Within GFN1-xTB (tight binding), Si<sub>3</sub>Sn [#59] is found to have a mean atomic volume of 24.2 Å^3/atom.

Within r²SCAN, LaYCuGe [Amm2] is found to have an electronic density of states near the Fermi level (within about 0.2 eV) of 0.863 states/eV per atom, a ⟨v<sub>F</sub>⟩ of 2.520 10⁵ m/s, an orientationally averaged unscreened plasma frequency of 2.745 eV and an orientation-averaged ρλ product of 18.27 10⁻¹⁶ Ω m².

Within r2SCAN+SOC, Nb<sub>5</sub>S<sub>6</sub>Ta [#162] is found to have a mean atomic volume of 15.5 Å^3/atom.

In3SbTe2 [Immm] (at 1 GPa) was studied in r2SCAN+SOC, where its electronic density of states near the Fermi level (within about 0.2 eV) equals 0.273 states/eV per atom.

As measured, BaTe (Fm-3m) has a volume of 42.62 Å³/atom (diffraction). BaTe [Pm-3m] was studied in GGA-PBEsol, where its mean atomic volume equals 36.1 Å^3/atom.

Within PET-OMAD-S (machine-learned potential), rocksalt InSe [#225] (uniaxially strained by +3% along [001], zero transverse strain) is found to have a total energy per atom referenced to zero strain of 5.162 meV per atom and a uniaxial tensile stress (negative in compression) of 2.073 GPa.

In<sub>2</sub>N<sub>5</sub>Sc<sub>2</sub>Y [#166] (-2.25% (0001) biaxial strain) was studied in r²SCAN, where its mean atomic volume equals 12.2 Å^3/atom.

Within r²SCAN, Al5As3Sb2 [R3m] (on the lattice of Ga5As3Sb2) is found to have a lowest optical phonon frequency at Γ (imaginary shown as negative) of 43.43 cm-1.

Within OFR2, Nb3Ru [Fm-3m] (at 5 GPa) is found to have a computed energy gap of 0.00 eV.

Al<sub>4</sub>As<sub>4</sub>BSb [#119] was studied in PBEsol+SOC, where its computed smallest direct gap equals 0.213 eV.

Al<sub>2</sub>HfSi [#139] was studied in DFT-LDA, where its electronic density of states near the Fermi level (within about 0.2 eV) equals 0.395 states/eV per atom and its ⟨v<sub>F</sub>⟩ equals 5.799 10⁵ m/s.

Ba<sub>2</sub>NSbZn [#123] was studied in optB88-vdW (remark: doubtful), where its electronic density of states near the Fermi level (within about 0.2 eV) equals 0.624 states/eV per atom.

Within SCAN+rVV10, CFLaN<sub>2</sub> [#11] is found to have a computed energy gap of 3.40 eV.

TlCu2InCl6 [R-3] (at 1 GPa) was studied in vdW-DF-cx (remark: doubtful: it relaxed to a cell whose proportions differ from the given one's by over 8%; without LO-TO splitting), where its highest optical phonon frequency at Γ equals 283 cm-1.

Within rSCAN, VMoS2Se2 [P-6m2] (remark: doubtful: it includes the strain energy of another functional's geometry) is found to have an enthalpy of formation of -0.89 eV atom⁻¹.

Zn4SiGe3N8 [P1] was studied in r²SCAN, where its directional harmonic mean hole mass ⟨1/m<sub>h</sub>*⟩⁻¹ equals 0.685 m_e, its maximum zone-centre phonon frequency ω<sub>max</sub> of the modelled cell equals 850.1 cm-1 and its formation energy referenced to the Pna21 phases of ZnSiN<sub>2</sub> and ZnGeN<sub>2</sub> equals 3.945 meV per atom.